Q: What does DFT (r2SCAN) give for Cu2Sb-type manganese aluminum germanide?
A: The elastic constant C13 is 59.19 GPa, the elastic constant C33 is 268.2 GPa, the elastic constant C44 is 68.89 GPa, the largest spin moment on one atom is 2.583 μB, the Poisson's ratio (Hill average) is 0.229 and the longitudinal speed of sound in a polycrystal is 6.031 km/s.
Measurements on MnAlGe (P4/nmm) find an ordered moment of 1.4 μB (powder, for Mn, neutron diffraction).